- PAsO4 (space group Pnma), sheet, 1 layer: HSE06@PBE computed min. direct gap 6.375 eV
- galena (PbS), (001) facet, 14.7 Å film: r2SCAN computed min. direct gap 0.985 eV [observed: bulk PbS (rocksalt, Fm-3m): smallest direct gap = 0.41 eV (300 K, direct)]
- Ta$_2$O$_5$ (space group Pmmn), (010) facet, 6.5 Å film: PBE0@PBE computed min. direct gap 5.460 eV [observed: bulk Ta2O5 (Amm2): band gap = 4.0 eV (powder, diffuse reflectance)]
- PbSnSSe (space group R3m): PBE0@PBE (remark: doubtful: the gap is so narrow that the bands may be crossed or inverted) computed min. direct gap 0.060 eV
- CaTa$_2$O$_6$ (space group P4$_2$/mnm), (100) facet, 9.8 Å film: HSE06 computed min. direct gap 4.394 eV
- Ga$_5$P$_2$As$_2$Sb (space group Imm2), (100) facet, 8.0 Å film: HSE06+D3(BJ)-ATM computed min. direct gap 1.469 eV
- rock-salt CsF (space group Fm$\bar{3}$m), (110) facet, 6.3 Å film: HSE06@PBE computed min. direct gap 5.984 eV
- CdSnAs$_2$ (space group R$\bar{3}$m), (11$\bar{2}$0) facet, 4.0 Å film: optB88-vdW computed min. direct gap 1.433 eV [observed: bulk CdSnAs2 (chalcopyrite, I-42d): band gap = 0.26 eV]
- ZrSiC$_2$ (space group P6$_3$mc), (11$\bar{2}$0) facet, 8.2 Å film: PBE0@PBE computed min. direct gap 2.429 eV
- wurtzite ZnSe, (10$\bar{1}$0) facet, 10.3 Å film: LDA computed min. direct gap 1.684 eV [observed: bulk ZnSe (wurtzite, P63mc): band gap = 2.8 eV (0 K, direct)]
- chalcopyrite CuGaSe$_2$ (space group I$\bar{4}$2d), (110) facet, 5.9 Å film: r²SCAN+D3(BJ) computed min. direct gap 1.087 eV [observed: bulk CuGaSe2 (I-42d): band gap = 1.69 eV (single crystal)]
- CuGaSTe (space group R3m): HSE06 (remark: doubtful: the step to a band edge, which was taken from another method's bands, may not hold here) computed min. direct gap 1.449 eV
- Ga$_2$TeSe (space group P6$_3$mc), two-dimensional crystal, 2 layers: GLLB-SC computed min. direct gap 1.710 eV [observed: GaTe0.5Se0.5 (alloy, monoclinic, C2/m): band gap = 1.8 eV (nanostructure, photoluminescence)]
- HfTiSe$_4$ (space group I4$_1$/amd), (110) facet, 6.2 Å film: LDA computed min. direct gap 0.830 eV
- Pb3S2Se (space group P-3m1), (10-10) surface, 7.3 Å film: RPBE computed min. direct gap 1.056 eV
- Si$_4$H, two-dimensional crystal, with Cl for the outermost H: HSE06@PBE computed min. direct gap 2.261 eV
- Li2AgSb (space group Cmcm), (100) surface, 12.1 Å film: PBE computed min. direct gap 0.429 eV
- CdHgZn$_3$S$_5$ (space group R3m), (11$\bar{2}$0) facet, 7.8 Å film: PBE computed min. direct gap 2.132 eV
- MgZn$_3$S$_4$ (space group Pmn2$_1$): PBEsol computed min. direct gap 2.357 eV [observed: Zn0.75Mg0.25S (alloy, P63mc): band gap = 3.95 eV (film, 300 K, optical transmission)]
- PbSnO$_2$ (space group P4/nmm): PBE0@PBE computed min. direct gap 3.039 eV
- alpha-GeSe, two-dimensional crystal, 3 layers: rev-vdW-DF2 computed min. direct gap 0.931 eV [observed: GeSe (Pnma): smallest direct gap = 1.52 eV (nanostructure, 4 layers, diffuse reflectance)]
- ScInN2 (space group C2/m), (010) surface, 6.5 Å film: vdW-DF-cx computed min. direct gap 0.343 eV
- BiSbSe$_2$Te (space group R3m), two-dimensional crystal, 1 layer: SCAN computed min. direct gap 1.252 eV [observed: bulk BiSbSe2Te (tetradymite solid solution, R-3m): band gap = 0.3 eV (77 K, scanning tunneling spectroscopy)]
- ZnCl$_2$ (space group R$\bar{3}$m), two-dimensional crystal, 4 layers: PBE+D3(BJ) computed min. direct gap 4.301 eV
- RbSrCO$_3$F, (11$\bar{2}$0)-cut slab, about 8 Å thick: HSE06@PBE computed min. direct gap 5.237 eV
- Ag$_3$SnP$_7$ (space group P2$_1$/m), (010) facet, 16.5 Å film: LDA computed min. direct gap 0.263 eV
- ferroelectric LiTaO3 (space group R3c), (11-20) surface, 10.4 Å film: PBEsol computed min. direct gap 3.390 eV [observed: bulk LiTaO3 (R3c): smallest direct gap = 4.9 eV (298 K)]
- r-BN: r²SCAN+rVV10 computed min. direct gap 5.350 eV [observed: BN (hexagonal (h-BN), P63/mmc): smallest direct gap = 6.45 eV (film, doped, 300 K, photocurrent excitation spectroscopy)]
- In$_2$PSb (space group P3m1), (11$\bar{2}$0) facet, 6.6 Å film: PBE computed min. direct gap 1.076 eV
- Ga$_3$Al$_2$Sb$_5$ (space group R3m), (11$\bar{2}$0) facet, 4.3 Å film: PBEsol computed min. direct gap 1.294 eV [observed: Al0.4Ga0.6Sb (alloy, F-43m): band gap = 1.16 eV (300 K, cast ingot, p-type 8.6e17 to 2.8e18 cm-3, optical)]
- WMoTe$_4$ (space group Pmma), two-dimensional crystal, 1 layer: HSE06@PBE computed min. direct gap 1.497 eV
- CuPt-ordered In2PAs (space group R3m), (11-20) surface, 4.2 Å film: PBE+D3(BJ) computed min. direct gap 1.982 eV